DFT results

## NbScCa2O6 [P21/c]
r²SCAN results
mean atomic volume: 12.2 A^3/atom

## ReV6Sb [Pm-3]
r²SCAN results
magnetic moment: 0.00 μB per atom

## ZrIn2Cl6 [Fm-3m]
HSE results
computed smallest direct band-gap energy Eg,dir: 3.86 eV

## tungsten monocarbide [P63/mmc]
r²SCAN results
E_f: 0.06 eV atom⁻¹
experimental value: WC (P-6m2): formation enthalpy -40.16 kJ/mol (powder, 298.15 K, combustion calorimetry)

## potassium calcium triiodide [Cmcm]
GGA-PBE results
density: 3.64 g/cm3
E_hull (compound itself excluded from the hull): 10 meV/atom
atomization energy per atom: 2.92 eV atom⁻¹
experimental value: density 3.81 g/cm³

## spinel zinc cobaltite
r2SCAN+U results
incompressibility: 229 GPa

## YMO [P21/m]
r2SCAN+U results
E_f: -2.99 eV atom⁻¹

## VLiO2F2 [P21/m]
r²SCAN results
computed smallest direct band-gap energy Eg,dir: 2.83 eV

## MgCs2Br4 [Pnma]
r2SCAN+rVV10 results
density: 3.78 g/cm3
E_hull (compound itself excluded from the hull): 23 meV/atom
atomization energy per atom: 3.25 eV atom⁻¹

## Mo2Nb2Sr3BaO12 [P222]
r²SCAN results
density: 6.12 g/cm3
E_hull (compound itself excluded from the hull): 9 meV/atom
atomization energy per atom: 6.19 eV atom⁻¹

## CdNa2S2 [C2/m]
HSE results
computed Eg: 2.96 eV

## MnO2 [Pmmn]
GGA-PBE results
E_f: -1.57 eV atom⁻¹
experimental value: MnO2 (pyrolusite, P42/mnm): formation enthalpy -520 kJ/mol, or -1.796 eV/atom (298 K)

## Bi2SnPd6 [I4mm]
r²SCAN results
density: 11.22 g/cm3
E_hull (compound itself excluded from the hull): 23 meV/atom
atomization energy per atom: 3.96 eV atom⁻¹
density of states at the Fermi level: 0.37 per eV per atom

## YCuBeSi2 [I-4m2]
GGA-PBE results
shear modulus μ: 52 GPa
elastic modulus: 136 GPa

## dilithium tetrachlorozincate [I-42m]
r2SCAN+rVV10 results
magnetic moment: 0.00 μB per atom

## V3Ra2Cs2F12 [R-3]
r2SCAN+U results
E_f: -3.32 eV atom⁻¹